DFT results

LaGa6 [P4/nbm], treated as non-magnetic
functional: r2SCAN meta-GGA
calculated density: 6.50 g/cm³
atomisation energy per atom: 3.40 eV atom⁻¹
DOS(E_F): 0.168 per eV per atom

PrAlO3 [R-3c]
functional: HSE06 hybrid DFT
remark: 4f levels left out
calculated E_gap: 5.5 eV

SrMg3Pt2Ga2 [P3m1]
functional: r2SCAN meta-GGA
calculated E_gap: 0.0 eV

ordered In0.5Al0.5As [Pna21]
functional: HSE06 hybrid DFT
calculated smallest direct gap: 1.60 eV
calculated band gap with SOC: 1.49 eV

CuHg32Be6SbSe40 [P2], treated as non-magnetic
functional: r2SCAN+rVV10
calculated E_gap: 0.2 eV

SiC [P-6m2]
functional: r2SCAN meta-GGA
shear modulus G: 191 GPa
Young's modulus (Y): 444 GPa
observed: SiC (4H, P63mc): Young's modulus = 480 GPa (single crystal, 298 K, p-type layer, doubly-clamped beams, resonant beam frequency); SiC (α, P63mc): shear modulus = 197 GPa

BiAs3O6 [P212121]
functional: r2SCAN meta-GGA
calculated density: 5.37 g/cm³
decomposition energy ΔE_d (compound minus competing phases): 48 meV/atom
atomisation energy per atom: 4.05 eV atom⁻¹

Ba2HfSnO6 [Fm-3m], F on O's site
functional: the study of a defect in HSE06 (on r2SCAN's structures)
dopant donor level below the CBM (HSE06): 1.30 eV
E_A − E_VBM of the defect (HSE06): 4.52 eV
HSE06 ionization energy of the deepest defect level, measured from the nearer band edge: 1.30 eV

Ir2CuB(0001) [P63/mmc]
functional: r2SCAN meta-GGA
r²SCAN adsorption energy E_ads of molecularly adsorbed H2O: -0.48 eV

RhPdZnIn(3 3 1) [F-43m]
functional: r2SCAN+rVV10
γ_surf: 1.7 J m⁻²

Ti21WMo6N30 [P-31m]
functional: r2SCAN meta-GGA
atomic volume: 10 A^3/atom

FeTi3TaO10 [P42nm]
functional: r2SCAN+U
enthalpy of formation: -3.0 eV atom⁻¹

Rb3Li2ZnAsTe2(0 0 1) [Pmmn]
functional: r2SCAN+rVV10
VBM depth below vacuum (semi-local functional): 2.00 eV
electron affinity (semilocal DFT): 0.41 eV

HgAs2O6 [P-31m]
functional: r2SCAN meta-GGA
atomic volume: 12 A^3/atom
observed: volume = 11.28 Å³/atom (293 K, diffraction)

CsPt8Si8 [I41/a]
functional: r2SCAN meta-GGA
atomic volume: 19 A^3/atom

Li2AgAs [Cmcm]
functional: r2SCAN+rVV10
K_0: 41 GPa

Ni4Ga3Sb [Im-3m]
functional: r2SCAN+rVV10
K_0: 161 GPa

InAlO3 [R3c]
functional: G0W0 with spin-orbit coupling
calculated E_gap: 4.8 eV

Pb9TiO11 [P4]
functional: r2SCAN+rVV10
E_b (hydrogenic acceptor): 98.8 meV
acceptor Bohr radius: 3.9 angstrom
donor level depth E_C − E_D (hydrogenic model): 21.4 meV
effective Bohr radius of a hydrogenic donor: 17.1 angstrom
static relative permittivity ε_r screening a point charge: 19.9

Y2BeB2O7 [P-421m]
functional: r2SCAN meta-GGA
calculated density: 4.59 g/cm³
decomposition energy ΔE_d (compound minus competing phases): 14 meV/atom
atomisation energy per atom: 6.99 eV atom⁻¹

Rb3Zr2I7 [Pmma]
functional: r2SCAN+rVV10
calculated density: 4.67 g/cm³
decomposition energy ΔE_d (compound minus competing phases): 55 meV/atom
atomisation energy per atom: 3.38 eV atom⁻¹

Pt3Ag2Au4 [C2/m], (130) surface
functional: r2SCAN+rVV10
γ_surf: 1.6 J m⁻²

IrP3O9 [P-6c2]
functional: r2SCAN+rVV10
enthalpy of formation: -1.9 eV atom⁻¹

SiB5CP5(11-20) [P3m1]
functional: r2SCAN+rVV10
work function: 5.4 eV

Ca6MgCu22 [Fm-3m], interstitial hydrogen (H_i)
functional: r2SCAN meta-GGA
Δμ_tot of the cell upon incorporation of a single H atom: 0.00 Bohr magnetons

B4As4S7 [P-1]
functional: r2SCAN+rVV10
enthalpy of formation: -0.3 eV atom⁻¹

Zn15GeS16 [I-43m]
functional: r2SCAN meta-GGA
shear modulus G: 22 GPa
Young's modulus (Y): 60 GPa

Cd2RuCl6 [C2/m]
functional: r2SCAN+rVV10
net spin moment: 0.0 Bohr magnetons per atom

Sr3PbS4 [R-3m]
functional: r2SCAN meta-GGA
net spin moment: 0.0 Bohr magnetons per atom

La2ScGaO6 [P21/c]
functional: r2SCAN meta-GGA
atomic volume: 13 A^3/atom

CaRuSb(0 0 1) [P4/nmm]
functional: r2SCAN meta-GGA
work function: 2.0 eV

Sr4CuFeO8 [Cmmm]
functional: r2SCAN meta-GGA
largest local moment: 2.62 Bohr magnetons
μ_0M: 0.00 T
absolute spin polarisation at the Fermi level: 0.00 %
energy gain of the FM state over the most stable alternative spin configuration: -20.6 meV per magnetic atom